Computed values

Calculations on Ca3Cr2O6 [I4/mmm] with PBE+U yield a total magnetic moment per atom of 0.00 μB per atom.

Calculations on VSn2S2Se4 [Cm, #8] (+2.25% isotropic strain within the (001) plane) with PBE+D3(BJ) yield a total magnetic moment per atom of 0.12 μB per atom.

Calculations on GdGa3O6 [Cm] (on the lattice of InGa3O6) with HSEsol yield a total magnetic moment per atom of 0.70 μB per atom.

With GGA-PBE, we obtain for Ba2AlVS6 [P4/mmm, #123] a total magnetic moment per atom of 0.03 μB per atom.

Calculations on Re2S2SeTe [P3m1] with LAK yield a total magnetic moment per atom of 0.24 μB per atom.

With WC, we obtain for CoAg3 [Pmm2, #25] (uniaxially strained by +3% along [100]) a total magnetic moment per atom of 0.41 μB per atom.

Calculations on Sr2NbRuO6 [C2/m, #12] with GGA-PBEsol yield a total magnetic moment per atom of 0.10 μB per atom.

Calculations on V7TlO12 [C2/m, #12] with r2SCAN meta-GGA yield a total magnetic moment per atom of 0.60 μB per atom.

With SCAN, we obtain for Co2Ir [I4/mmm, #139] a total magnetic moment per atom of 0.00 μB per atom.

Calculations on Mn3ZnN [Pm-3m, #221] with PW91 yield a total magnetic moment per atom of 0.76 μB per atom.

With r2SCAN meta-GGA, we obtain for CsScMnF6 [Imma, #74] a total magnetic moment per atom of 0.00 μB per atom.

With AM05, we obtain for Mn3Co2PtGe6 [Cmmm, #65] a total magnetic moment per atom of 0.43 μB per atom.

Calculations on NdRuO3 [Pm-3m, #221] with DFT-LDA yield a total magnetic moment per atom of 0.54 μB per atom.

Calculations on La2CoMnO6 [Fm-3m] with HSE06 hybrid DFT yield a total magnetic moment per atom of 0.40 μB per atom. In the lab, La2CoMnO6 (P21/c) shows a saturation moment per atom of 0.568 μB (powder, 5 K, vibrating-sample magnetometry at 5 T).

With optB88-vdW, we obtain for RuCo3 [R-3m, #166] a total magnetic moment per atom of 0.99 μB per atom.

With GGA-PBEsol, we obtain for VO2(R) (ε = +2% along [001], all other strain components zero) a total magnetic moment per atom of 0.33 μB per atom.

Calculations on Co2PtPd [Pmmm, #47] with revTPSS yield a total magnetic moment per atom of 1.13 μB per atom.

With GGA-PBEsol, we obtain for VSSe [P63mc, #186] a total magnetic moment per atom of 0.26 μB per atom.

Calculations on NaNi4F13 [I-4, #82] with r2SCAN meta-GGA yield a total magnetic moment per atom of 0.00 μB per atom.

With PBE+U, we obtain for EuCuP2 [Pnma, #62] a total magnetic moment per atom of 0.00 μB per atom.

Calculations on VPtSe4 [P2/m, #10] with DFT-LDA yield a total magnetic moment per atom of 0.20 μB per atom.

With GGA-PBEsol, we obtain for TaVSe5 [I4mm, #107] a total magnetic moment per atom of 0.12 μB per atom.

Calculations on PdFe [Pm-3m, #221] (in the unit cell of CoFe) with GGA-PBEsol yield a total magnetic moment per atom of 1.56 μB per atom. In experiments on unstrained Fe0.5Pd0.5 (alloy, Fm-3m), the saturation moment per atom is 1.604 μB.

With r2SCAN meta-GGA, we obtain for CoCu3AgCd3 [P4mm] (remark: not the ground state) a total magnetic moment per atom of 0.23 μB per atom.

Calculations on HfVSe4 [P2/m, #10] (-1.5% isotropic strain within the (100) plane) with GGA-PBEsol yield a total magnetic moment per atom of 0.19 μB per atom.

With revTPSS, we obtain for Ba2RuSnO6 [P4/mmm, #123] (uniaxially strained by +1% along [100]) a total magnetic moment per atom of 0.21 μB per atom.

With DFT-LDA, we obtain for Mn3Sn [I4/mmm, #139] a total magnetic moment per atom of 0.23 μB per atom.

With r2SCAN meta-GGA, we obtain for CsNiZn3F9 [P-6c2, #188] a total magnetic moment per atom of 0.14 μB per atom.

With GGA-PBE, we obtain for CaMn2SbBi [P3m1, #156] a total magnetic moment per atom of 0.00 μB per atom.

Calculations on Ir3VO8 [Cmmm, #65] (in the unit cell of Nb3VO8) with GGA-PBE yield a total magnetic moment per atom of 0.03 μB per atom.

Calculations on L12 Ni3Pd with GGA-PBEsol yield a total magnetic moment per atom of 0.59 μB per atom. In the lab, Ni0.75Pd0.25 (alloy, Fm-3m) shows a saturation moment per atom of 0.59 μB.

With revTPSS, we obtain for IrRhCo2 [R-3m] a total magnetic moment per atom of 1.00 μB per atom.